- tetragonal Ga2ZnGeN4 (I-4): HSE06 volume 11.3 Å³ per atom
- orthorhombic PSF3 (Pmn21), at a pressure of 0.5 GPa: rVV10 (remark: doubtful: two programs disagree under rVV10) volume 17.5 Å³ per atom
- rhombohedral FeRh2In (R-3m), biaxial ε∥ = +1%, (0001) plane: SevenNet-0 (machine-learned potential) (remark: not the ground state) volume 15.5 Å³ per atom
- monoclinic Ge6STe5 (C2/m): PBEsol volume 24.5 Å³ per atom
- RhPt3 (P4/mmm): r²SCAN+SOC volume 14.9 Å³ per atom
- trigonal SrIn2H2 (P-3m1): optB88-vdW volume 19.7 Å³ per atom
- Zr2Ta2CoIrSi4 (C222): r2SCAN volume 16.2 Å³ per atom
- HgMg3S3Te (R3m): SevenNet-l3i5 (machine-learned potential) volume 26.4 Å³ per atom
- rhombohedral Sr2PdAl (R3m): r2SCAN volume 34.6 Å³ per atom
- hexagonal AgCuGa2O4 (P-6m2), biaxial ε∥ = -1.2%, (0001) plane: r2SCAN volume 11.2 Å³ per atom
- monoclinic LaAuO3 (P21/m): PBEsol volume 15.4 Å³ per atom [expt.: LaAuO3 (Pbcm): volume 15.02 Å³/atom (diffraction)]
- monoclinic BiIn2LaTe6 (Cm): BEEF-vdW volume 37.5 Å³ per atom
- orthorhombic ScInZnSe3 (Cmcm): r2SCAN volume 24.9 Å³ per atom
- tetragonal ZnSe (P42/mnm): LDA volume 23.0 Å³ per atom [expt.: ZnSe (F-43m): volume 22.55 Å³/atom (diffraction)]
- rhombohedral In2GaAl2As5 (R3m), at a pressure of 1 GPa: PET-OMat-S (machine-learned potential) volume 25.5 Å³ per atom
- orthorhombic Cs2AuI (Cmcm): PET-MAD-S 1.6 (machine-learned potential) volume 49.2 Å³ per atom